CaHfN2 (Imma, #74) (P-1-ordered) was studied in LDA (remark: doubtful: it includes the strain energy of another functional's geometry), where its energy relative to the R-3m order equals 149.2 meV/atom.

BiInCl6 (R-3) was studied in PET-OMat-S+D3(BJ) (machine-learned potential), where its shear modulus (Hill average) equals 15.17 GPa, its Young's modulus (Hill average) equals 38.54 GPa, its elastic constant C11 equals 45.91 GPa, its elastic constant C12 equals 14.54 GPa, its elastic constant C13 equals 21.23 GPa and its elastic constant C33 equals 46.20 GPa.

Within MN15, B4 MgSe (-2.25% [11-20] uniaxial strain, lateral dimensions fixed) is found to have a calculated smallest direct gap of 4.827 eV, an energy relative to the unstrained cell of 3.181 meV/atom and a uniaxial stress, positive in tension of -1.661 GPa. When unstrained MgSe (zinc blende, F-43m) is measured, the band gap is 4.05 eV (300 K).

Within r2SCAN, Ca2Ag7AuP4 (Pm, #6) (biaxially strained by +2.4% in the (001) plane, cell otherwise fixed) is found to have a density of states within about 0.4 eV of the Fermi level of 0.146 states/eV per atom, an energy relative to the unstrained cell of 11.80 meV/atom and a mean in-plane stress, positive in tension of 4.049 GPa.

ordered Sn0.2Si0.8C (R3m, #160) was studied in mBJ, where its calculated band gap equals 1.56 eV.

Within LAK, Hf3Rh2PdAl3 (P-62m, #189) (biaxially strained by -3% in the (0001) plane, cell otherwise fixed) is found to have a density of states within about 0.2 eV of the Fermi level of 0.385 states/eV per atom.

CCl3F3Ge (C2/m, #12) (ε_[100] = +3%, uniaxial) was studied in evGW@r²SCAN, where its calculated smallest direct gap equals 9.757 eV.

Within HSE06, AgCu2In5 (Cm, #8) is found to have an energy of formation of 0.02 eV per atom.

PdAg2Se (Cmcm, #63) was studied in LDA, where its density of states within about 0.2 eV of the Fermi level equals 0.135 states/eV per atom.

Within HSE06, Cu2CdO4 (I41/a, #88) (biaxially strained by +3% in the (001) plane, cell otherwise fixed) (remark: doubtful: two programs disagree under PBEsol) is found to have a calculated band gap of 1.69 eV.

Within PET-OMAD-S (machine-learned potential), Au2InBi3 (P4/mmm, #123) is found to have an energy of formation of 0.04 eV per atom.

Fe7Co3PdNi3 (P4mm, #99) (strained +3.6% in shear between [001] and [100]) was studied in r2SCAN, where its density of states within about 0.4 eV of the Fermi level equals 0.693 states/eV per atom, its spin polarisation near the Fermi level equals -59.63 % and its largest spin moment on one atom equals 3.016 μB.

Within revTPSS, Pb5MgSe3Te3 (P3m1) is found to have a calculated band gap of 0.46 eV.

Hf2Ni3Cu3 (R32, #155) was studied in LDA, where its density of states within about 0.2 eV of the Fermi level equals 0.444 states/eV per atom.

Within r2SCAN, MnIn12 (Im-3) (at 3 GPa) is found to have a net moment of 0.27 μB per atom.

Within BLYP, TiCoPtAl (F-43m) is found to have an energy of formation of -0.78 eV per atom.

Pb2ZrO6 (P-3m1, #164) was studied in MACE-MPA-0 (machine-learned potential), where its lowest optical phonon at the zone centre (negative if imaginary) equals 75.53 cm⁻¹.

In4Bi (P-3m1, #164) was studied in LDA, where its volume equals 26.5 Å³ per atom.

Within r2SCAN, L12 Fe3Al (Pm-3m, #221) is found to have an energy of formation of -0.18 eV per atom. When Fe3Al (Fm-3m) is measured, the formation enthalpy is -78 kJ/mol (assessed experimental data).

Within TM, MgZrPd2 (Fm-3m, #225) is found to have a calculated band gap of 0.00 eV.

Within LAK, Cu2Sc3AlO8 (R-3m, #166) is found to have a largest spin moment on one atom of 0.735 μB.

Hf3Si2 (P4/mbm, #127) was studied in HSE06, where its volume equals 18.1 Å³ per atom.

spinel CdGa2O4 (under 4 GPa) was studied in r2SCAN, where its hole mass (harmonic mean over directions) equals 1.466 m_e, its shear modulus (Hill average) equals 57.52 GPa, its Young's modulus (Hill average) equals 157.5 GPa, its elastic constant C11 equals 239.3 GPa and its elastic constant C12 equals 182.0 GPa.

Within optB88-vdW, ZrCuGa (P63/mmc, #194) is found to have a density of states within about 0.2 eV of the Fermi level of 0.812 states/eV per atom.